First-principles data

We ran r2SCAN+rVV10 on NaCaGaN2 [Ima2] and found that its formation energy per atom is -0.6 eV/atom.
We ran r2SCAN on La3Au3PbSn2 [P63mc] and found that its density is 9.58 g/cm3, its energy relative to competing phases is 17 meV per atom, its atomization energy per atom is 4.40 eV/atom and its electronic density of states at the Fermi level N(E_F) is 0.08 per eV per atom.
When Mn6Pd6Ge5 [P-62m, No. 189] (transition: Curie) is calculated with PBE linear response, the Weiss temperature from linear-response exchange parameters is 693 K and the spin-wave bandwidth (linear response) is 144 meV.
When Na2GeO2Te [P2_1, No. 4] is calculated with r2SCAN, the formation energy per atom is -1.5 eV/atom.
When CsCoPdF5 [Imma] is calculated with r2SCAN+rVV10, the density is 5.16 g/cm3, the energy relative to competing phases is 14 meV per atom and the atomization energy per atom is 4.04 eV/atom.
When Si(BO3)Cl [P-3, No. 147] is calculated with r2SCAN+rVV10, the magnetic moment per atom is 0.0 Bohr magnetons per atom.
We ran r2SCAN+rVV10 on Hg2As3Cl [C2/c, No. 15] and found that its static relative permittivity is 20.
When TlY2Cl7 [Cmmm, No. 65] is calculated with HSE06, the magnetic moment per atom is 0.0 Bohr magnetons per atom.
When Mg2NiRu3Sn2 [Pn-3m, No. 224] is calculated with r2SCAN, the formation energy per atom is -0.2 eV/atom.
We ran r2SCAN+U+rVV10 on YMO [P2_1/m, No. 11] and found that its magnetic moment per atom is 0.0 Bohr magnetons per atom. Experiment gives YMnO3 (hexagonal, P63cm) a saturation moment per atom of 0.04 μB (in a saturating field, average per Mn over oxygen-deficient strained film on Al2O3 with coexisting ferromagnetic and antiferromagnetic regions, SQUID magnetometry).
When Ba2InTaO6 [Fm-3m] is calculated with r2SCAN, the calculated minimum direct energy gap is 4.85 eV.
We ran r2SCAN on Li4BaSr [F-43m] and found that its cell volume per atom is 34 Å³ per atom.
When strontium metaniobate [Pmm2, No. 25] is calculated with r2SCAN, the calculated electronic band gap is 2.4 eV. In experiments on SrNb2O6 (P21/c), the band gap is 4.18 eV (powder, UV-vis diffuse reflectance absorption edge).
We ran r2SCAN on BePO2F3 [I2_12_12_1, No. 24] and found that its ion-clamped dielectric constant (r²SCAN) is 1.71.
We ran r2SCAN+rVV10 on K2Ni2Te2F [I4/mmm, No. 139] (remark: the magnetic order is undecided) and found that its maximum magnetic moment on an individual atom is 1.22 μ_B, its magnetisation μ_0M is 0.00 T, its spin polarization ratio at the Fermi energy (absolute value) is 0.0 % and its energy change from FM to the most stable non-FM ordering is -1 meV per magnetic atom.
When MnFe3F12 [C2/c, No. 15] is calculated with a study of an altermagnet's splitting in HSE06 (with r2SCAN+U's k-mesh correction) (remark: from a coarse k-mesh), the HSE06 mean altermagnetic band splitting is 0.008 eV.
We ran G0W0 from r2SCAN on caesium calcium chloride [R-3c, No. 167] and found that its lowest direct QP gap from one-shot GW starting from r2SCAN is 8.56 eV and its ΔE_g (direct minus fundamental, G0W0 from r²SCAN) is 0.00 eV.
We ran r2SCAN+rVV10 on BaSrBi [I4/mmm, No. 139] and found that its cell volume per atom is 42 Å³ per atom.
We ran r2SCAN+D4 on P8S19 [R3, No. 146] and found that its calculated minimum direct energy gap is 2.81 eV.
We ran r2SCAN on NaCl-type erbium monophosphide and found that its density is 7.48 g/cm3 and its electronic density of states at the Fermi level N(E_F) is 0.08 per eV per atom. As measured, ErP (Fm-3m) has a density of 7.472 g/cm³ (X-ray).
We ran PBE on Cs2CaMgF6 [Fm-3m, No. 225] and found that its density is 4.32 g/cm3, its energy relative to competing phases is 18 meV per atom and its atomization energy per atom is 4.50 eV/atom.
When CsLiCd3O4 [C2/m, No. 12] is calculated with r2SCAN, the cell volume per atom is 16 Å³ per atom.
When Zr2Ir3PtCu2 [Cmmm, No. 65] is calculated with r2SCAN, the formation energy per atom is -0.7 eV/atom.
When Sc2SnF8 [Immm, No. 71] is calculated with HSE06, the calculated minimum direct energy gap is 5.50 eV.
When NaTh3PSe5 [Pmn2_1, No. 31] is calculated with r2SCAN+rVV10, the formation energy per atom is -1.8 eV/atom.
We ran HSE06 on CsNaGeF6 [F-43m, No. 216] and found that its calculated minimum direct energy gap is 8.40 eV.
When osmium(VI) oxide [Fd-3m, No. 227] is calculated with r2SCAN, the density is 6.18 g/cm3, the energy relative to competing phases is 91 meV per atom, the atomization energy per atom is 5.12 eV/atom and the electronic density of states at the Fermi level N(E_F) is 0.36 per eV per atom.
When ZnTcF6 [R-3, No. 148] is calculated with r2SCAN, the magnetic moment per atom is 0.4 Bohr magnetons per atom.
When CaNiF6 [R-3, No. 148] is calculated with r2SCAN+U, the magnetic moment per atom is 0.0 Bohr magnetons per atom.
When Co2CrTe4 [C2/m, No. 12] is calculated with r2SCAN, the bulk modulus B is 64 GPa.
We ran r2SCAN+rVV10 on Pb2MgBr2F4 [P4mm, No. 99] and found that its density is 5.49 g/cm3, its energy relative to competing phases is 171 meV per atom and its atomization energy per atom is 3.99 eV/atom.
When GaTeI [P3m1] is calculated with r2SCAN, the formation energy per atom is -0.5 eV/atom.